DFT results

formula, symmetry, system, experiment, theory, remark, result
W8Ta, I4/mmm, -, -, OFR2, -, mean density of states in a window of roughly ±0.2 eV centred on E_F 0.401 states/eV per atom
Pb3MgSe4, I4/mmm, -, -, GFN1-xTB (tight binding), -, polycrystalline shear modulus in the Voigt-Reuss-Hill approximation 34.52 GPa; E_VRH 90.82 GPa; c11 220.8 GPa; c12 -9.05 GPa; c13 37.15 GPa; c33 166.6 GPa
MoO3, Cmcm, -1.6% biaxial strain in the (100) plane, "unstrained MoO3 (orthorhombic alpha-MoO3, Pnma): band gap = 3.2 eV", hybrid DFT (HSE06), -, computed energy band gap 1.13 eV
C10H6Se2, P-1, -, -, HSE06+D3, -, computed energy band gap 3.11 eV
W2MoNi, Fm-3m, -, -, hybrid DFT (HSE06), -, computed energy band gap 0.00 eV
Ga2Al2N3P, Cm, -, -, r²SCAN+rVV10, -, atomic volume 12.9 Å³ per atom
ordered Cd0.4Zn0.6Se, I-4m2, -, -, DFT (LDA), -, computed energy band gap 0.73 eV
TiCu, Pm-3m, at the lattice parameters of CuHf, -, DFT (r2SCAN), -, magnetic moment 0.51 μ_B/atom
CmS2, P21/m, -, -, MS1, -, ΔH_f -1.60 eV per atom
C2H12Ga2N2, P21/c, P = 8 GPa, -, r²SCAN+D3(BJ), -, lattice parameter along the a axis 4.631 Å; cell length b 6.571 Å; c lattice constant 9.029 Å; ρ_calc 2.684 g cm⁻³; average nearest-neighbor distance ⟨d_NN⟩ 1.218 Å; minimum distance from Ga to its nearest neighbors 1.545 Å
KPH, P1, -, -, hybrid DFT (HSE06), doubtful: two programs disagree under PBEsol, lattice parameter along the a axis 5.088 Å; cell length b 6.000 Å
Ge3SnSeTe3, R3m, -, -, DFT (r2SCAN), -, electron band mass 0.23 m0